Calculated properties

| Crystal | Symmetry | System | experiment | Theory | Result |
|---|---|---|---|---|---|
| chalcopyrite AgInS2 | - | - | band gap 1.87 eV (chalcopyrite, direct) | HSE06@PBE | calculated band gap 1.4 eV |
| bcc Pb | - | - | Pb (Fm-3m): volume 30.33 Å³/atom (diffraction) | PBEsol | V/N 30 Å³/atom |
| α-Sn | - | -0.8% isotropic strain within the (110) plane | unstrained Sn (Fd-3m): volume 34.19 Å³/atom (diffraction) | GFN1-xTB (tight binding) | V/N 34 Å³/atom |
| 3C-SiC | F-43m | pressurized to 10 GPa | SiC (F-43m) at ambient pressure: volume 10.35 Å³/atom (diffraction) | r2SCAN | V/N 10 Å³/atom |
| Cd2STe | P-4m2 | +1.5% biaxial strain in the (001) plane | - | HSE06@PBE | calculated minimum direct band gap 1.280 eV |
| TaWN | P3m1 | - | - | RPBE | electronic density of states near the Fermi level (within about 0.2 eV) 0.614 states/eV per atom; mean Fermi speed 5.934 10⁵ m/s |
| ordered InP0.75As0.25 | I-42m | - | - | LDA | calculated minimum direct band gap 0.350 eV |
| rock-salt MgS | Fm-3m | - | bulk modulus 78.9 GPa | MACE-MPA-0+D3(BJ) (machine-learned potential) | B0 87 GPa |
| hexagonal La2O3 | P-3m1 | +1% uniaxial strain along [11-20] | La2O3 (C-form, Ia-3): optical gap 5.6 eV (film, onset of strong absorption, UV absorption edge) | SCAN | calculated minimum direct band gap 4.353 eV |
| B1 BaSe | - | +1% isotropic strain within the (001) plane | unstrained BaSe (Fm-3m): volume 35.94 Å³/atom (diffraction) | r²SCAN+D4 | V/N 37 Å³/atom |
| cubic AlSb | - | +0.5% isotropic strain within the (001) plane | unstrained AlSb (F-43m): smallest direct gap 2.32 eV | PBEsol | calculated minimum direct band gap 1.394 eV |
| wurtzite ZnS | - | uniaxial [0001] strain of -1% | unstrained ZnS (2H, P63mc): band gap 3.91 eV (2 K, gap at Gamma) | r2SCAN | calculated minimum direct band gap 2.954 eV |
| B2 InRh | - | - | volume 16.32 Å³/atom (diffraction) | PBEsol | V/N 16 Å³/atom |
| MgZn2O3 | P3m1 | - | - | PBE+D3 | V/N 12 Å³/atom |
| rutile GeO2 | - | +1.5% isotropic strain within the (001) plane | - | PBEsol on HSE06 bands+SOC | directionally averaged electron mobility at 300 K 351.0 cm2/V·s; average electron mobility μe parallel to the strain plane at 300 K 311.6 cm2/V·s; μe,⊥(300 K) along the strain-plane normal 429.8 cm2/V·s |
| fcc Hf | - | - | - | PW91 | electronic density of states near the Fermi level (within about 0.2 eV) 1.413 states/eV per atom; mean Fermi speed 4.842 10⁵ m/s |
| CaGaGeH | P3m1 | - | volume 17.90 Å³/atom (diffraction) | PBEsol | V/N 17 Å³/atom |
| TiVSiGe | Cmm2 | - | - | r2SCAN | electronic density of states near the Fermi level (within about 0.2 eV) 0.596 states/eV per atom; mean Fermi speed 3.295 10⁵ m/s; directionally averaged bare plasma frequency 4.559 eV; orientation-averaged ρλ product 10.32 10⁻¹⁶ Ω m² |
| TaNbN | P3m1 | - | - | PBEsol | room-temperature resistivity 14 uOhm cm |
| fluorite-type AuGa2 | - | - | Debye temperature 196 K (fluorite) | PBEsol | elastic tensor component C44 24.61 GPa; Poisson's ratio from the Hill-averaged bulk and shear moduli 0.404; isotropic aggregate VP 3.342 km/s; polycrystalline shear wave velocity 1.341 km/s; Debye temperature from elastic wave velocities 170.2 K |
| B2 CoAl | - | pressurized to 10 GPa | - | PET-OMat-S (machine-learned potential) | V/N 11 Å³/atom |
| Co3NiSi8 | Pm-3m | - | - | PBEsol | crystallographic density Dx 5.065 g/cm3; average nearest-neighbor distance ⟨dNN⟩ 2.301 Å; cell parameter a 5.323 Å; mean interatomic distance between cobalt and its 8 nearest neighbouring atoms 2.299 Å; mean interatomic distance between nickel and its 8 nearest neighbouring atoms 2.323 Å |
| cubic BAs | F-43m | +1.6% isotropic strain within the (111) plane | - | MS2 | electron band mass 0.30 m_0 |
| α-LiAlO2 | - | - | - | GW (G₀W₀@PBE) | calculated band gap 9.3 eV |